Simulation summary

ThCr2Si2-type BaCu2S2 (+3% (001) biaxial strain, out-of-plane dimension fixed) was studied in r2SCAN+D4, where its calculated direct gap Eg,dir equals 0.607 eV. Experimentally, unstrained BaCu2S2 (α, Pnma) has a band gap of 2.3 eV.
Within GW (G0W0 from PBE), AlB2N3 (I-4m2) (+1.6% biaxial strain in the (001) plane) is found to have a calculated direct gap Eg,dir of 4.983 eV.
cubic ordered In0.25Al0.75P (P-43m) was studied in GGA-PBEsol, where its calculated direct gap Eg,dir equals 1.638 eV.
Within HSE06@PBE, scheelite-type HfSiO4 is found to have a calculated direct gap Eg,dir of 7.142 eV.
rocksalt LiCl (biaxial ε∥ = +3%, (110) plane) was studied in GGA-PBE, where its calculated direct gap Eg,dir equals 6.062 eV. Experiment gives unstrained LiCl (NaCl structure, Fm-3m) a band gap of 9.4 eV.
cubic Cs2AgSbCl6 (biaxial ε∥ = +3.6%, (111) plane) was studied in HSE06@PBE, where its calculated direct gap Eg,dir equals 3.182 eV.
Within HSE06@PBE, cubic Na2 Te1 (Fm-3m) (uniaxial [001] strain of -3%, laterally clamped) is found to have a calculated direct gap Eg,dir of 2.873 eV.
cubic Au1 Cs1 (Pm-3m) (-1.2% strain applied along the [001] axis) was studied in HSE06@PBE, where its calculated direct gap Eg,dir equals 1.517 eV.
BaAgSb (P63/mmc) (on the lattice of BaAgBi) was studied in GGA-PBEsol (remark: doubtful: the gap is so narrow that the bands may be crossed or inverted), where its calculated direct gap Eg,dir equals 0.240 eV.
RbI (Pm-3m) (on the lattice of CsI) was studied in r²SCAN, where its calculated direct gap Eg,dir equals 4.024 eV. Measurements on unstrained RbI (rocksalt, Fm-3m) find a band gap of 6.1 eV.
Within r²SCAN, cubic Ba1 Se1 (Fm-3m) (at the lattice parameters of BaS) is found to have a calculated direct gap Eg,dir of 2.358 eV. Experimentally, unstrained Ba1 Se1 (NaCl type, Fm-3m) has a smallest direct gap of 3.66 eV (single crystal, 2 K, direct gap at X point).
orthorhombic B1 N1 (Fmm2) was studied in GW (G0W0 from PBEsol), where its calculated direct gap Eg,dir equals 6.232 eV. In experiments on B1 N1 (hexagonal (layered), P63/mmc), the smallest direct gap is 6.42 eV (film, 300 K, photocurrent excitation spectroscopy).
Within HSE, B2AsBi (P-4m2) (on the lattice of B2AsSb) is found to have a calculated direct gap Eg,dir of 1.308 eV.
2H-SnS2 (P-3m1) (at 1.5 GPa) was studied in GW (G0W0 from PBE), where its calculated direct gap Eg,dir equals 2.323 eV. Measurements on SnS2 (CdI2 type, P-3m1) at ambient pressure find a smallest direct gap of 2.88 eV (single crystal, forbidden direct transitions, optical absorption).
cubic Na3Sb (Fm-3m) was studied in HSE06@PBE, where its calculated direct gap Eg,dir equals 1.089 eV. In experiments on Na3Sb (hexagonal, Na3As type, P63/mmc), the band gap is 1.1 eV (n-type).
zincblende GaAs (F-43m) (+2.4% strain applied along the [110] axis) was studied in GW (G0W0 from PBE), where its calculated direct gap Eg,dir equals 0.919 eV. Measurements on unstrained GaAs (zincblende, F-43m) find a band gap of 1.42 eV (300 K, spectroscopic ellipsometry).
tetragonal Mg1 Te3 Zn2 (I-4m2) was studied in HSE06@PBE, where its calculated direct gap Eg,dir equals 2.387 eV.
Within HSE06@PBE, tetragonal Mg2 O3 Zn1 (I4/mmm) is found to have a calculated direct gap Eg,dir of 5.081 eV.
Within PBE0@PBE, tetragonal Al2 As1 In1 Sb2 (I-4m2) is found to have a calculated direct gap Eg,dir of 1.605 eV.
Within GGA-PBEsol, ZnO (F-43m) is found to have a calculated direct gap Eg,dir of 0.617 eV. Measurements on it find a band gap of 3.27 eV (zinc blende).
Within MS2, BeZnSeTe (R3m) is found to have a calculated direct gap Eg,dir of 1.912 eV.
bromargyrite (AgBr) was studied in GGA-PBEsol, where its calculated direct gap Eg,dir equals 2.577 eV. Experimentally, AgBr (phase not stated) has a smallest direct gap of 4.44 eV (4.2 K, exciton peak plus binding energy, optical absorption).
Within PBEsol+SOC, cubic Al1 Sb1 (F-43m) (uniaxial [001] strain of +3%, laterally clamped) is found to have a calculated direct gap Eg,dir of 0.957 eV. Experimentally, unstrained Al1 Sb1 (F-43m) has a smallest direct gap of 2.22 eV (300 K, optical).
Within optB88-vdW, tetragonal PbTiO3 (+2.4% (001) biaxial strain, out-of-plane dimension fixed) is found to have a calculated direct gap Eg,dir of 2.139 eV.
2H-ZnSe (pressurized to 1 GPa) was studied in HSE06@PBE, where its calculated direct gap Eg,dir equals 2.500 eV. In the lab, ZnSe (wurtzite, P63mc) at ambient pressure shows a band gap of 2.8 eV.
Within HSE, hexagonal LaCl3 (P63/m) (-4.5% biaxial strain in the (0001) plane) is found to have a calculated direct gap Eg,dir of 6.019 eV. As measured, unstrained LaCl3 (P63/m) has a band gap of 7.0 eV.
cristobalite-type BAsO4 (biaxial ε∥ = +1.5%, (001) plane) was studied in GW (G0W0 from PBEsol), where its calculated direct gap Eg,dir equals 8.128 eV.
tetragonal Al1 As2 B1 (P-4m2) was studied in HSE06@PBE, where its calculated direct gap Eg,dir equals 1.371 eV.
tetragonal ordered Mg0.5Zn0.5O (P-4m2) (biaxial ε∥ = -1%, (100) plane) was studied in PBE0@PBE, where its calculated direct gap Eg,dir equals 4.492 eV. As measured, Mg0.5Zn0.5O (alloy, P63mc) has a band gap of 4.5 eV (film).
Within HSE06@PBE, tetragonal Al2 Ge1 Mg1 N4 (I-4) (at the lattice parameters of MgGa2GeN4) is found to have a calculated direct gap Eg,dir of 4.012 eV.
rhombohedral Al1 As1 B1 N1 (R3m) (+2.4% (10-10) biaxial strain, out-of-plane dimension fixed) was studied in PBE0, where its calculated direct gap Eg,dir equals 1.783 eV.
trigonal B2 Ga1 N2 P1 (P3m1) (at the lattice parameters of AlB2N2P) was studied in GGA-PBEsol, where its calculated direct gap Eg,dir equals 1.174 eV.